First-principles data

Within optB86b-vdW, beta-manganese sulfide is found to have a spin moment of Mn of 3.78 μB. When it is measured, the ordered moment is 5 μB (β, for Mn, 4.7 K). Within HSE06+D3, marcasite-type OsAs2 is found to have a computed band gap of 1.32 eV. As measured, it has an optical gap of 0.9 eV (300 K, direct). monoclinic niobium pentafluoride (C2/m) was studied in PET-OMat (a learned potential that was trained on PBE), at its own relaxed structure and not DFT's, where its energy of formation equals -2.98 eV/atom. Measurements on it find a formation enthalpy of -1813 kJ/mol (monoclinic, 298 K). hexagonal Bi2Ge3O9 (P63/m) was studied in revPBE+D3, where its computed least direct gap equals 3.06 eV. hexagonal indium nitride was studied in PET-MAD, Reuss's bound at 300 K, on a structure that the potential relaxed and DFT didn't, where its bulk modulus equals 135 GPa. In the lab, InN (P63mc) shows a bulk modulus of 139 GPa (wurtzite, X-ray). Within PET-MAD, Reuss's bound at 300 K, on a structure that the potential relaxed and DFT didn't, bixbyite lutetium oxide is found to have a bulk modulus of 139 GPa. In experiments on it, the bulk modulus is 139 GPa (293 K). Within optB86b-vdW, tetragonal Tl6SI4 (P4/mnc) is found to have a volume of 36.8 Å³/atom. In experiments on it, the volume is 36.69 Å³/atom (293 K, diffraction). Bi2Ga4O9 (Pbam) was studied in HSE06, corrected for spin-orbit coupling, where its energy of formation equals -1.64 eV/atom. Within RPBE, NaYbS2 (R-3m) is found to have a volume of 23.6 Å³/atom. Measurements on it find a volume of 22.07 Å³/atom (diffraction). AgAuTe4 (P2/c) was studied in B3LYP, where its computed least direct gap equals 1.31 eV. Lu (P63/mmc) was studied in r²SCAN+D3, where its lattice constant a equals 3.453 Å and its lattice constant c equals 5.563 Å. Experimentally, it has a = 3.5, c = 5.55 Å (hcp, 298 K). GdB6 (Pm-3m) was studied in r²SCANh, where its isotropic shear modulus equals 106 GPa, its isotropic Young's modulus equals 266 GPa, its isotropic Poisson's ratio equals 0.258, its elastic constant C11 equals 495 GPa, its elastic constant C12 equals 26.6 GPa and its elastic constant C13 equals 26.6 GPa. As measured, it has a Young's modulus of 209 GPa (polycrystal, 96.7% dense), a C11 of 467 GPa (single crystal, 200 K, ultrasonic) and a C12 of 51 GPa (single crystal, 200 K, ultrasonic). Within SCAN, gamma-lithium aluminate is found to have a longitudinal speed of sound of 8.16 km/s, a transverse speed of sound of 4.54 km/s and a Debye temperature of 687 K. Measurements on LiAlO2 (phase not stated) find a Debye temperature of 676 K (calorimetric, low-temperature heat capacity). chalcopyrite copper indium telluride was studied in HSEsol, where its computed band gap equals 1.05 eV. In experiments on it, the band gap is 0.95 eV. Within r²SCAN+D3, MnSiO3 (P21/c) (remark: D3 may have made this false) is found to have a spin moment of Mn of 4.17 μB. mullite-type BiMn2O5 was studied in r²SCAN+D3, where its isotropic shear modulus equals 76.4 GPa, its isotropic Young's modulus equals 197 GPa, its isotropic Poisson's ratio equals 0.288, its elastic constant C11 equals 173 GPa, its elastic constant C12 equals 112 GPa and its elastic constant C13 equals 95.4 GPa. Within revPBE+D3, Nd3Ni13B2 (P6/mmm) is found to have an energy of formation of -0.35 eV/atom. calcium magnesium orthosilicate olivine was studied in revPBE+D3, where its elastic constant C33 equals 219 GPa, its elastic constant C44 equals 61.2 GPa and its elastic constant C66 equals 47.8 GPa. Within LDA, orthorhombic iron oxychloride (Pmmn) is found to have an isotropic shear modulus of 34.5 GPa, an isotropic Young's modulus of 87.0 GPa, an isotropic Poisson's ratio of 0.261, an elastic constant C11 of 199 GPa, an elastic constant C12 of 59.0 GPa and an elastic constant C13 of 26.3 GPa. sodium β-alumina (NaAl11O17) was studied in LDA, where its volume equals 10.3 Å³/atom. Experiment gives it a volume of 10.53 Å³/atom (diffraction). Within optB86b-vdW, cubic potassium iodide (Fm-3m) is found to have an elastic constant C33 of 34.2 GPa, an elastic constant C44 of 3.6 GPa and an elastic constant C66 of 3.6 GPa. When KI (Fm-3m) is measured, the C44 is 3.64 GPa (cubic, single crystal, 300 K). zircon-type europium orthovanadate (on the r2SCAN structure) was studied in HSE06, where its computed band gap equals 3.33 eV. Within PBE+D3, wurtz-stannite Cu2MgSiS4 is found to have a volume of 18.3 Å³/atom. In the lab, it shows a volume of 18.83 Å³/atom (293 K, diffraction). Within r²SCANh, cubic titanium tetrabromide (Pa-3) is found to have a lattice constant a of 11.488 Å. Measurements on it find a = 11.258 Å (diffraction).